Computed values

## orthorhombic strontium magnesium oxide (SrMg₂O₃) (Immm)
r²SCAN0 results
ΔE_f: -2.9 eV atom⁻¹

## ZnGe2Se (R3m)
r²SCAN+rVV10 results
ΔE_f: -0.3 eV atom⁻¹

## trigonal magnesium hafnium aluminum carbide (MgHf₄Al₄C₇) (P3̄m1)
r²SCAN results
ΔE_f: -0.6 eV atom⁻¹

## monoclinic intermetallic Cu₃Al (C2/m)
r²SCAN results
ΔE_f: -0.2 eV atom⁻¹
expt.: Cu3Al (phase not stated): formation enthalpy -16.8 kcal/mol (298 K)

## rhombohedral ordered PtTe₀.₂₅Se₀.₇₅ (R3m)
vdW-DF3-opt2 results
ΔE_f: -0.3 eV atom⁻¹

## SiB4P3 (P-43m)
r²SCAN results
ΔE_f: -0.2 eV atom⁻¹

## orthorhombic tantalum germanide (Ta₃Ge) (Cmcm)
PBEsol results
ΔE_f: -0.2 eV atom⁻¹

## tetragonal ordered Mg₂.₇₅Hg₀.₂₅As₂ (I4₁)
r²SCAN+rVV10 results
ΔE_f: -0.7 eV atom⁻¹

## rhombohedral MgSiTe₃ (R3̄)
r²SCAN+rVV10 results
ΔE_f: -0.4 eV atom⁻¹

## hexagonal tungsten osmium boride (WOsB₂) (P6̄m2)
r²SCAN results
ΔE_f: -0.2 eV atom⁻¹

## rhombohedral Ac₂CTe (R3̄m)
r²SCAN results
ΔE_f: -0.9 eV atom⁻¹

## monoclinic sodium tin sulfide (Na₂SnS₃) (C2/m)
r²SCAN results
ΔE_f: -1.0 eV atom⁻¹

## tetragonal intermetallic TiNbCd₂ (P4mm)
r²SCAN results
ΔE_f: 0.0 eV atom⁻¹

## orthorhombic intermetallic CuAl₂ (Immm)
r²SCAN results
ΔE_f: -0.1 eV atom⁻¹
expt.: CuAl2 (I4/mcm): formation enthalpy -9.75 kcal/mol (298 K)

## cubic ThSeS (F4̄3m)
HSE06+D3 results
ΔE_f: -2.1 eV atom⁻¹

## GeSi2As (R-3m)
r²SCAN+D4 results
ΔE_f: 0.0 eV atom⁻¹

## Zr2RuRh5B (I4mm)
r²SCAN results
ΔE_f: -0.8 eV atom⁻¹

## triclinic Pd₂Pt₈As₃Se₅ (P1)
r²SCAN results
ΔE_f: -0.4 eV atom⁻¹

## Na2ThAs2 (P-3m1)
r²SCAN+rVV10 results
ΔE_f: -1.0 eV atom⁻¹

## V5Si3 (I4/mcm)
r²SCAN results
ΔE_f: -0.6 eV atom⁻¹
expt.: formation enthalpy -472 kJ/mol (powder, calorimetry)

## rhombohedral titanium niobium molybdenum carbide (TiNb₂MoC₄) (R3̄m)
r²SCAN results
ΔE_f: -0.5 eV atom⁻¹

## Sr3Hg3Sb4 (P2/m)
r²SCAN results
ΔE_f: -0.7 eV atom⁻¹

## monoclinic silver bismuth sulfide (AgBi₃S₅) (C2/m)
r²SCAN+rVV10 results
ΔE_f: -0.4 eV atom⁻¹
expt.: formation enthalpy -323.4 kJ/mol (298 K, EMF)

## rhombohedral ordered PbTe₀.₅Se₀.₅ (R3̄m)
r²SCAN+rVV10 results
ΔE_f: -0.6 eV atom⁻¹